When CsCl-type TaW is calculated with r²SCAN, the calculated band-gap energy is 0.00 eV.

We ran PBE on Ba2SrNb3O9 (P-3m1, trigonal) (on the lattice of Ba2SrTi3O9) and found that its calculated band-gap energy is 0.00 eV.

We ran PBE on CuAu2TeS3I (Cm, monoclinic) (on the lattice of CuAg2TeS3I) (remark: doubtful) and found that its calculated band-gap energy is 0.16 eV.

When WMo3S6Se2 (Cm) (+3% biaxial strain in the (100) plane) is calculated with r2SCAN+D3(BJ), the calculated band-gap energy is 0.46 eV.

We ran HSEsol on cubic K2SiF6 and found that its calculated band-gap energy is 9.75 eV. When it is measured, the optical gap is 9.6 eV (powder, 7.3 K, exciton peak in synchrotron VUV luminescence excitation spectrum).

We ran GFN1-xTB (tight binding) on GeSi6C (Pm) (+2.4% uniaxial strain along [010], other dimensions held) and found that its calculated band-gap energy is 0.00 eV.

We ran LDA on Ge3Si3C (Cm, monoclinic) (-2% uniaxial strain along [001]) and found that its calculated band-gap energy is 0.00 eV.

We ran GLLB-SC on GeSiC2 (R3m) and found that its calculated band-gap energy is 2.52 eV.

We ran r²SCAN on LiTaO3 (Cmcm, orthorhombic) and found that its calculated band-gap energy is 4.22 eV. Measurements on LiTaO3 (R3c) find a band gap of 4.7 eV.

When ZrSi5N8 (I-4) (+1.6% uniaxial strain along [100], other dimensions held) is calculated with HSE06@PBE, the calculated band-gap energy is 4.47 eV.

When SnAl2 (I4/mmm) (on the lattice of GaAl2) is calculated with LDA, the calculated band-gap energy is 0.00 eV.

When ZrWS4 (P-6m2, hexagonal) (-2% biaxial strain in the (0001) plane) is calculated with LDA, the calculated band-gap energy is 0.00 eV.

When MoCrSe6 (Pm, monoclinic) (at 4.5 GPa) is calculated with LDA, the calculated band-gap energy is 0.00 eV.

We ran r²SCAN on Hf2TiWSi4 (Pmmm, orthorhombic) (at 12 GPa) and found that its calculated band-gap energy is 0.00 eV.

We ran GW (G0W0@PBE) on ordered ZnS0.5Se0.5 (P3m1, trigonal) and found that its calculated band-gap energy is 2.44 eV.

We ran PBEsol+D3(BJ) on demicheleite-(Cl) (BiSCl) (Pnma) (-4.5% uniaxial strain along [010]) and found that its calculated band-gap energy is 1.87 eV. In the lab, unstrained BiSCl (Pnma) shows a band gap of 1.89 eV (experimental value quoted from Springer Materials).

We ran LAK on HfTi2TaSi4 (Pmmm, orthorhombic) and found that its calculated band-gap energy is 0.00 eV.

When GaAlN2 (P3m1) (+3% biaxial strain in the (0001) plane) is calculated with PBE, the calculated band-gap energy is 2.20 eV.

When ordered Hf0.25Zr0.25Ti0.5O2 (Cm, monoclinic) (+1.12% shear strain between [010] and [100]) is calculated with PBEsol, the calculated band-gap energy is 2.90 eV.

When InB7N8 (P-6m2, hexagonal) is calculated with HSE06+D3(BJ), the calculated band-gap energy is 0.00 eV.

When Al2AsBi (R3m, rhombohedral) is calculated with PBEsol0, the calculated band-gap energy is 0.79 eV.

When HfPtSi2 (Pmn2_1, orthorhombic) is calculated with RPBE, the calculated band-gap energy is 0.00 eV.

We ran PBE+SOC on rock-salt GeSe (Fm-3m) (remark: doubtful: so small a gap may close between the k-points) and found that its calculated band-gap energy is 0.05 eV. Experimentally, GeSe (Pnma) has a band gap of 1.0 eV (single crystal, optical absorption).

When AuScO2 (P4mm, tetragonal) is calculated with PBE+D3(BJ), the calculated band-gap energy is 0.00 eV.

When marcasite FeS2 (Pnnm) (+2% biaxial strain in the (001) plane, other dimensions held) is calculated with PBEsol, the calculated band-gap energy is 0.66 eV.

When Al5GaP6 (P31m) is calculated with PBE, the calculated band-gap energy is 1.71 eV.

We ran r2SCAN+D3(BJ) on NbWSe3Te (P3m1) (+1% uniaxial strain along [1-100]) and found that its calculated band-gap energy is 0.00 eV.

When SnSiS (P4/nmm) (at 6 GPa) is calculated with WC, the calculated band-gap energy is 0.00 eV.

We ran GW (G0W0@PBE) on 3C-SiC (F-43m) and found that its calculated band-gap energy is 2.22 eV. Measurements on it find a band gap of 2.4 eV (3C, zincblende, 298 K).

When Zr2TiNiSi4 (Pm) (-3% biaxial strain in the (100) plane) is calculated with PBE, the calculated band-gap energy is 0.00 eV.

When TaZrGe2 (Cmmm, orthorhombic) (at 5 GPa) is calculated with LDA, the calculated band-gap energy is 0.00 eV.

We ran r²SCAN on CuBiS2 (P3m1, trigonal) and found that its calculated band-gap energy is 0.00 eV. Measurements on CuBiS2 (Pnma) find a band gap of 1.65 eV.